BaPtGe3 (I4mm): theory against experiment

### Lattice constant c
| source | value | notes |
|---|---|---|
| DFT-r2SCAN | 10.25 Å | calculated |
| measured | 10.234 Å | 293 K, Guinier powder XRD |

### Volume
| source | value | notes |
|---|---|---|
| MACE-MPA-0 (machine-learned potential) | 22.23 Å³/atom | calculated |
| DFT-PBEsol | 21.09 Å³/atom | calculated |
| LAK | 22.59 Å³/atom | calculated |
| r2SCAN+rVV10 | 21.37 Å³/atom | calculated |
| r2SCAN+SOC | 21.61 Å³/atom | calculated |
| DFT-PBE | 22.15 Å³/atom | calculated |
| DFT (LDA) | 20.64 Å³/atom | calculated |
| OFR2 | 21.21 Å³/atom | calculated |
| DFT-r2SCAN | 21.66 Å³/atom | calculated |
| SOGGA11 | 21.91 Å³/atom | calculated |
| HISS+SOC | 21.18 Å³/atom | calculated |
| DFT-HSE06 | 21.49 Å³/atom | calculated |
| PET-MAD-S 1.6 (machine-learned potential) | 21.62 Å³/atom | calculated |
| optPBE-vdW | 22.48 Å³/atom | calculated |
| measured | 21.31 Å³/atom | 293 K, diffraction |

### Lattice constant a
| source | value | notes |
|---|---|---|
| DFT-r2SCAN | 4.596 Å | calculated |
| measured | 4.564 Å | 293 K, diffraction |